Crystal; Space group; System; Functional; Remark; Result; expt.
Sr4ZnCdSi4O2S12; P-4; +1% axial strain in the [100] direction; HSE06; -; "unit cell dimension c 6.201 Å; volumetric mass density 3.150 g/cm^3; average nearest-neighbour interatomic distance 2.180 Å; min. Si–1NN distance 1.672 Å; longest Si–X distance (X = first-shell neighbor) 1.673 Å; mean strain normal to the load axis -0.276 %"; -
NiAs-type BaO; P6_3/mmc; (10-10)-plane biaxial strain: -1%; HSE06; -; "unit cell dimension c 6.528 Å; volumetric mass density 6.311 g/cm^3; average nearest-neighbour interatomic distance 2.715 Å; min. Ba–1NN distance 2.715 Å; longest Ba–X distance (X = first-shell neighbor) 2.743 Å; relative change in the (10-10) interplanar spacing 0.865 %"; unstrained BaO (halite, Fm-3m): density = 6.09 g/cm³ (calculated from molar volume)
β-cristobalite SiO2; I-42d; (100)-plane biaxial strain: +1.2%; HSE06; -; "unit cell dimension c 7.424 Å; volumetric mass density 2.088 g/cm^3; average nearest-neighbour interatomic distance 1.609 Å; min. O–1NN distance 1.609 Å; longest O–X distance (X = first-shell neighbor) 1.611 Å; relative change in the (100) interplanar spacing 0.365 %"; "unstrained SiO2 (hexagonal): density = 2650 kg/m³ (298 K); unstrained SiO2 (β-cristobalite, I-42d): a = 5.07, c = 7.17 Å"
HfSSe; P63mc; +0.75% uniaxial strain along [1-100]; r2SCAN+rVV10; -; "unit cell dimension c 12.20 Å; volumetric mass density 6.653 g/cm^3; average nearest-neighbour interatomic distance 2.581 Å; min. Se–1NN distance 2.666 Å; longest Se–X distance (X = first-shell neighbor) 2.674 Å; mean strain normal to the load axis -0.146 %"; -
C12H12CrO6; R3; -; r2SCAN+D3(BJ); doubtful: two programs disagree under rVV10; unit cell dimension c 6.792 Å; a = 12.698, c = 6.858 Å (293 K, diffraction)
B7N5P2; R3m; (11-20)-plane biaxial strain: -0.75%; r2SCAN; -; "unit cell dimension c 47.53 Å; volumetric mass density 3.353 g/cm^3; average nearest-neighbour interatomic distance 1.599 Å; min. N–1NN distance 1.545 Å; longest N–X distance (X = first-shell neighbor) 1.666 Å; relative change in the (11-20) interplanar spacing 0.297 %"; -
BeHg4Se5; I-4; +1.6% biaxial strain in the (100) plane; r2SCAN; -; "unit cell dimension c 6.090 Å; volumetric mass density 7.468 g/cm^3; average nearest-neighbour interatomic distance 2.471 Å; min. Be–1NN distance 2.262 Å; longest Be–X distance (X = first-shell neighbor) 2.269 Å; relative change in the (100) interplanar spacing -2.061 %"; -
YNiIn; P-62m; +3% biaxial strain in the (10-10) plane; r2SCAN; -; "unit cell dimension c 3.880 Å; volumetric mass density 7.042 g/cm^3; average nearest-neighbour interatomic distance 2.797 Å; min. Y–1NN distance 2.913 Å; longest Y–X distance (X = first-shell neighbor) 3.333 Å; relative change in the (10-10) interplanar spacing -2.952 %"; unstrained YNiIn (Fe2P type, P-62m): a = 7.486, c = 3.784 Å
BaAgAlF6; P312; 6 GPa; r2SCAN; doubtful: two programs disagree under PBEsol; unit cell dimension c 4.705 Å; -
stannite Cu2CdGeSe4; I-42m; (100)-plane biaxial strain: -4.5%; HSE06; -; "unit cell dimension c 10.66 Å; volumetric mass density 5.792 g/cm^3; average nearest-neighbour interatomic distance 2.413 Å; min. Cd–1NN distance 2.657 Å; longest Cd–X distance (X = first-shell neighbor) 2.657 Å; relative change in the (100) interplanar spacing 5.361 %"; unstrained Cu2CdGeSe4 (α, stannite type, I-42m): a = 5.748, c = 11.053 Å, density = 5.45 g/cm³
Cr3GaC2; P6_3/mmc; +0.5% axial strain in the [11-20] direction; PBEsol; -; "unit cell dimension c 16.96 Å; volumetric mass density 6.873 g/cm^3; average nearest-neighbour interatomic distance 2.058 Å; min. C–1NN distance 1.915 Å; longest C–X distance (X = first-shell neighbor) 2.044 Å; mean strain normal to the load axis -0.131 %"; -
Bi2Si3O9; P63/m; -0.75% biaxial strain in the (10-10) plane; r2SCAN; -; "unit cell dimension c 9.445 Å; volumetric mass density 5.640 g/cm^3; average nearest-neighbour interatomic distance 1.693 Å; min. Bi–1NN distance 2.152 Å; longest Bi–X distance (X = first-shell neighbor) 2.160 Å; relative change in the (10-10) interplanar spacing 0.331 %"; -
MgCuZn2Se4; I-42m; -1% axial strain in the [100] direction; r2SCAN; -; "unit cell dimension c 11.58 Å; volumetric mass density 4.829 g/cm^3; average nearest-neighbour interatomic distance 2.431 Å; min. Cu–1NN distance 2.398 Å; longest Cu–X distance (X = first-shell neighbor) 2.398 Å; mean strain normal to the load axis 0.461 %"; -
Fe2Ni7; P-62m; -2.4% biaxial strain in the (10-10) plane; r2SCAN; -; "unit cell dimension c 2.388 Å; volumetric mass density 9.149 g/cm^3; average nearest-neighbour interatomic distance 2.347 Å; min. Fe–1NN distance 2.313 Å; longest Fe–X distance (X = first-shell neighbor) 2.508 Å; relative change in the (10-10) interplanar spacing 1.897 %"; -
CO2; Pbcn; -; HSE06+D3; -; "unit cell dimension c 5.949 Å; volumetric mass density 1.574 g/cm^3; average nearest-neighbour interatomic distance 1.162 Å; min. C–1NN distance 1.162 Å; longest C–X distance (X = first-shell neighbor) 1.162 Å"; CO2 (solid, Pa-3): density = 1.53 g/cm³ (solid)
LuMn2Sn2; I4/mmm; -4.5% biaxial strain in the (100) plane; PBEsol; not the ground state; "unit cell dimension c 11.12 Å; volumetric mass density 8.862 g/cm^3; average nearest-neighbour interatomic distance 2.688 Å; min. Sn–1NN distance 2.544 Å; longest Sn–X distance (X = first-shell neighbor) 2.689 Å; relative change in the (100) interplanar spacing 6.379 %"; -